First-principles data

Calculations on orthorhombic MgV<sub>3</sub>O<sub>7</sub> (Pnma) with a search for hops corrected in HSE06 (with a learned potential, which alone relaxed some or all structures) yield a HSE06 migration barrier of interstitial Cu along the lowest-energy path of 0.304 eV.
With r²SCAN+rVV10, we obtain for a neutral scandium vacancy (V<sub>Sc</sub>) in double perovskite Sr<sub>2</sub>ScSbO<sub>6</sub> (P2<sub>1</sub>/c) (Sc-rich) a formation energy of 14.46 eV.
Calculations on weberite (Na<sub>2</sub>MgAlF<sub>7</sub>) with a hybrid's calculation of manganese's light (HSE06 ΔSCF on r²SCAN+U's structure, scaled to measurement) yield a Mn²⁺ emission energy of 2.073 eV.
With r2SCAN, we obtain for the (11-2) surface of Mn4FeGa (Cm) a surface energy γ of 1.60 J m⁻².